First-principles data

ordered Cs0.875K0.125F (Fm-3m, #225)
functional: optB88-vdW
average electron effective mass: 0.41 m₀

LiAg2Cd (Fm-3m, #225), (110) slab, 9.1 Å thick film
functional: PBEsol+D3(BJ)
remark: doubtful: it includes the strain energy of another functional's geometry
γ_surf: 1.40 J/m²

Au, (311) film, about 9 Å thick
functional: GGA-PBEsol
work function Φ: 5.15 eV

CaGeN2 (I-42d), B substituting for Ge, 1 in 8
functional: GGA-PBEsol
substitution energy E_sub: 1.01 eV

Zr3Si3N8 (R-3m)
functional: revPBE
formation energy: -0.82 eV per atom

LuPd3 (Pm-3m, #221)
functional: r²SCAN
remark: doubtful
DOS within ~0.4 eV of E_F: 0.445 states/eV per atom

C15 Laves phase BaPd2 (Fd-3m)
functional: SCAN
DOS within ~0.4 eV of E_F: 0.244 states/eV per atom

TiTaRu2 (P4/mmm, #123), neutral Ta_Ru, 32-site supercell, all Δμ = 0 relative to the elemental phases
functional: MACE-MPA-0 (machine-learned potential)
ΔE_f: 0.92 eV

VMoH (Cm), (010) surface, 7.9 Å film
functional: r²SCAN
work function Φ: 3.93 eV

WMoSe4 (P-6m2), Nb substituting for Mo, 1 in 4
functional: PBE+D3(BJ)
substitution energy E_sub: -0.47 eV

ordered In0.5Ga0.5N (Cm, #8), neutral V_N (site 6 of 6), 36-site supercell, all Δμ = 0 relative to the elemental phases
functional: LDA
remark: doubtful: it includes the strain energy of another functional's geometry
ΔE_f: 2.55 eV

ordered In0.5Al0.5N (Pmc2_1, #26), (010) slab, 11.5 Å thick film
functional: GGA-PBE
calculated electronic band gap: 1.07 eV
observed: In0.5Al0.5N (alloy, wurtzite, P63mc): optical gap 2.56 eV (film, sputtered on sapphire, degenerate n-type 10^20-10^21 cm-3, Burstein-Moss shifted)

ZnSe, (110) film, about 12 Å thick, with Te for the outermost Se
functional: PBE+D3(BJ)
valence band maximum below the vacuum level: 5.04 eV

Ta5NbN6 (P-62m, #189)
functional: GGA-PBEsol
formation energy: -1.37 eV per atom

FeNiB, (010) film, about 8 Å thick ({100} on the underlying tetragonal axes)
functional: GGA-PBE
work function Φ: 3.95 eV

PbSbAsO6 (P312)
functional: PET-MAD-S 1.6 (machine-learned potential)
volume per atom: 13.8 Å³ per atom

geikielite (MgTiO3) (R-3)
functional: GGA-PBE
formation energy: -2.95 eV per atom
observed: formation enthalpy -1570 kJ/mol (298 K, Kubaschewski's thermochemical tables)

ordered AlP0.5As0.25Sb0.25 (R3m, #160), (11-20) slab, 6.1 Å thick film
functional: HSE
remark: doubtful: the step to a band edge, which was taken from another method's bands, may not hold here
electron affinity (EA): 4.88 eV

SbNi2AlO6 (R3, #146), Sn_Al, 1 out of 4
functional: GGA-PBE
substitution energy E_sub: 4.61 eV

MgGeN2 (P3m1, #156), neutral V_N (next to 1 Ge), 36-site supercell, all Δμ = 0 relative to the elemental phases
functional: GGA-PBEsol
ΔE_f: 1.66 eV

GeSi2 (C2/c, #15), (001) slab, H-passivated thin film, t = 16.2 Å
functional: r²SCAN
remark: doubtful: it includes the strain energy of another functional's geometry
surface energy referenced to the bulk and molecular H2: 0.160 J/m²

BiSb5Se2Te7 (Cm, #8), two-dimensional crystal, 2-layer-thick film
functional: r²SCAN+rVV10
calculated electronic band gap: 0.53 eV

CdI2-type MgCl2, two-dimensional crystal, 4-layer-thick film
functional: rev-vdW-DF2
average distance from each atom to its closest neighbor: 2.507 Å
thickness d from the bottommost to the topmost atom: 20.27 Å
mean interlayer distance: 5.838 Å

Re3Ni (P6_3/mmc, #194), (0001) slab, 4.4 Å thick film
functional: optB88-vdW
remark: doubtful: it includes the strain energy of another functional's geometry
γ_surf: 3.14 J/m²

LaZn3PbSi (P6_3/mmc, #194)
functional: r²SCAN
volume per atom: 21.1 Å³ per atom

AgO4I (I-42m, #121)
functional: HSE06@PBE
calculated electronic band gap: 2.07 eV
observed: AgO4I (I41/a): band gap 1.69 eV (direct)

ilmenite-type LiNbO3 (R-3)
functional: GGA-PBEsol
incompressibility: 89 GPa
observed: LiNbO3 (trigonal, R3c): bulk modulus 114.9 GPa (single crystal, 293 K, Hill average of single-crystal constants, adiabatic, resonance)

PdPtBr4, two-dimensional crystal
functional: HSE
remark: doubtful
valence band maximum below the vacuum level: 6.93 eV

wurtzite ZnO (P6_3mc, #186)
functional: r²SCAN
formation energy: -1.66 eV per atom
observed: formation enthalpy -350.46 kJ/mol (single crystal, 298.15 K, calorimetry)

Al2NP (R3m, #160), (11-20) slab, 6.9 Å thick film
functional: GGA-PBEsol
γ_surf: 0.59 J/m²

MgZn5O6 (P3m1), N substituting for O (site 3 of 6), 16.7% N
functional: GGA-PBE
calculated HOMO-LUMO gap: 0.000 eV

Ti2GaAl (Pmmm)
functional: WC
DOS within ~0.2 eV of E_F: 0.840 states/eV per atom